Computed values

Calculations on tetragonal Na₂HCl (P4/mmm) with rSCAN (remark: doubtful: it includes the strain energy of another functional's geometry) yield an energy of mixing from NaCl and NaH in the Fm-3m structure of 70.11 meV/atom.
Calculations on ceria (ceric oxide) (at 2.5 GPa) with LDA yield a volume of 13 Å³ per atom. Measurements on CeO2 (Fm-3m) at ambient pressure find a volume of 13.19 Å³/atom (295 K, diffraction).
Calculations on tetragonal RhCuTi₂ (P4/mmm) with PBEsol (remark: without LO-TO splitting) yield a top optical phonon of 281 cm⁻¹.
With PBEsol, we obtain for alpha-Ti (P63/mmc) a density of 4.778 g/cm³, a mean distance to the nearest neighbour of 2.838 Å, a lattice constant a of 2.893 Å, a lattice constant c of 4.589 Å and a mean distance from the Ti site to its 12 nearest neighbours of 2.866 Å. Experiment gives Ti (P63/mmc) a density of 4.5 g/cm³ (wire) and a = 2.95, c = 4.71 Å (hcp).
Calculations on 3C-carborundum (F4̄3m) (at 8 GPa) with PBE yield a calculated band gap of 1.3 eV. Measurements on SiC (3C, F-43m) at ambient pressure find a band gap of 2.36 eV (approximate).
Calculations on rhombohedral K₄ZnP₂ (R3̄m) with PET-OMAD-S (machine-learned potential) (remark: without LO-TO splitting) yield a top optical phonon of 416 cm⁻¹. In the lab, K4ZnP2 (R-3m) shows a highest zone-centre phonon of 415 cm⁻¹ (powder, far-infrared absorption).
Calculations on EuGe2-type CaSi2 (P-3m1) with r2SCAN yield a density of states within about 0.2 eV of the Fermi level of 0.158 states/eV per atom, a mean Fermi velocity of 6.556 10⁵ m/s, a Drude plasma energy (mean over directions) of 2.983 eV, a Drude plasma energy (in the basal plane) of 3.227 eV, a Drude plasma energy (along c) of 2.422 eV and a resistivity times mean free path, ρλ (mean over directions) of 38.66 10⁻¹⁶ Ω m².
Calculations on YC2 (P6/mmm) with PBEsol yield a density of 6.474 g/cm³, a mean distance to the nearest neighbour of 1.986 Å, a lattice constant a of 2.922 Å, a lattice constant c of 3.916 Å and a mean distance from the C site to its 3 nearest neighbours of 1.687 Å. In experiments on YC2 (tetragonal, I4/mmm), the density is 4.53 g/cm³.
With SevenNet-0 (machine-learned potential), we obtain for beta-brass (CuZn) (Pm-3m) (+1% biaxial strain in the (111) plane) an energy relative to the unstrained cell of 1.265 meV/atom and a mean in-plane stress, positive in tension of 1.552 GPa.
Calculations on TiMo3Al2C2 (P3m1) with r2SCAN yield a bulk modulus of 190 GPa.
Calculations on TiTaZrAl5 (P4/mmm) with PET-OMAD-S (machine-learned potential) yield an energy of formation of -0.3 eV per atom.
Calculations on Na3Li3Sb2 (P-6m2) with BLYP+D3(BJ) yield a mean electron mass of 0.35 electron masses.
Calculations on NaCl-type scandium monoantimonide (-1% biaxial strain in the (110) plane) with PBEsol yield a density of 5.734 g/cm³, a mean distance to the nearest neighbour of 2.873 Å, a shortest distance from Sc to its first shell of neighbours of 2.873 Å, a longest distance from Sc to its first shell of neighbours of 2.899 Å and a strain normal to the (110) plane of 0.794 %.
With PET-OMat-S (machine-learned potential), we obtain for ScGa2AlN4 (P-4m2) (remark: without LO-TO splitting) a top optical phonon of 730 cm⁻¹.
Calculations on trigonal magnesium germanium nitride (MgGeN₂) (P3m1) with r2SCAN yield a mean electron mass of 0.16 electron masses.
With LDA, we obtain for tetragonal GaAl₂P₂As (I4̄m2) a transverse speed of sound in a polycrystal of 3.689 km/s and an elastic Debye temperature of 445.7 K.